Ta2Nb2AsN3 [Pmm2], -1.6% biaxial strain in the (001) plane
functional: r2SCAN
mean atomic volume: 12.1 Å^3/atom

Ca5Ag [P4/mmm]
functional: PBEsol
mean atomic volume: 34.7 Å^3/atom

BaCuGe₃ [I4mm]
functional: PBEsol
mean atomic volume: 20.5 Å^3/atom

MoNb₂N₃ [P6₃/mmc]
functional: MACE-MPA-0 (machine-learned potential)
mean atomic volume: 10.6 Å^3/atom

platinum monogermanide [P4/nmm]
functional: mBEEF
mean atomic volume: 15.5 Å^3/atom
expt.: PtGe (Pnma): volume 16.08 Å³/atom (diffraction)

HfZrSi [P4/nmm]
functional: LDA
mean atomic volume: 18.2 Å^3/atom

HfSSe [P3m1], -1.5% isotropic strain within the (0001) plane
functional: rev-vdW-DF2
mean atomic volume: 22.9 Å^3/atom

Ca₂Ti₂SnSiO₁₀ [C2]
functional: MACE-MPA-0 (machine-learned potential)
mean atomic volume: 12.8 Å^3/atom